Calculated properties

α-AlF3 [R-3c], on the lattice of GaF3
functional: optB88-vdW
bulk modulus: 23 GPa
experiment: unstrained AlF3 (R-3c): bulk modulus = 53.06 GPa (powder, 295 K, diamond-anvil X-ray diffraction)

B₄CoFe₂Ni [Pm, #6]
functional: MACE-MPA-0 (machine-learned potential)
bulk modulus: 256 GPa

ordered Mg₀.₅Hg₀.₅Se [P4̄m2, #115]
functional: PET-OMAD-S (machine-learned potential)
bulk modulus: 48 GPa

CuSn₄ [Ccce, #68]
functional: PET-MAD-S 1.6 (machine-learned potential)
remark: doubtful: it relaxed to a cell whose proportions differ from the given one's by over 8%
bulk modulus: 58 GPa